Computed values

B19 AuTi, under biaxial strain of -2% in the (100) plane by DFT-r2SCAN => lattice parameter a 4.670 Å, b lattice parameter 2.902 Å, unit-cell edge length c 4.842 Å, density ρ 12.39 g cm⁻³, average nearest-neighbor distance 2.806 Å, shortest Ti–neighbor distance in the first coordination shell 2.806 Å [experiment: AuTi (Pmma): a = 4.6, b = 2.93, c = 4.85 Å (powder, X-ray diffraction, on the paper's own axes)]